Calculated properties

Compound	Space group	Case	Theory	Remark	Result	observed
monoclinic zirconium tantalum tin selenide (ZrTa2SnSe8)	P2/m, monoclinic	under uniaxial strain of -1% in the [010] direction	r2SCAN+rVV10	-	volume 24.6 Å³ per atom	-
Y3SbO6	R-3	-	vdW-DF2	doubtful	hole mass (harmonic mean over directions) 2.438 m_e	-
tetragonal tungsten titanium oxide (WTiO4)	I41md, tetragonal	-	PBEsol	-	formation energy -2.49 eV per atom	-
hexagonal Sc4C2SbAs	P-6m2, hexagonal	biaxially strained by +1% in the (11-20) plane	PBEsol	-	calculated band gap 0.00 eV	-
rhombohedral Bi	R-3m	-1% biaxial strain in the (10-10) plane	WC	-	volume 34.3 Å³ per atom	unstrained Bi (R-3m): volume = 34.99 Å³/atom (4 K, diffraction)
orthorhombic zinc cobalt oxide (ZnCoO2)	Pmmm, orthorhombic	-	HSE06	-	calculated band gap 2.73 eV	-
C8H32N4O16P4	I-4	at 2 GPa	rVV10	-	electron effective mass 1.10 electron masses	-
monoclinic cadmium manganese sulfide (CdMnS2)	Cm, monoclinic	biaxially strained by +0.5% in the (100) plane	SCAN	-	magnetic moment 0.00 μB per atom	-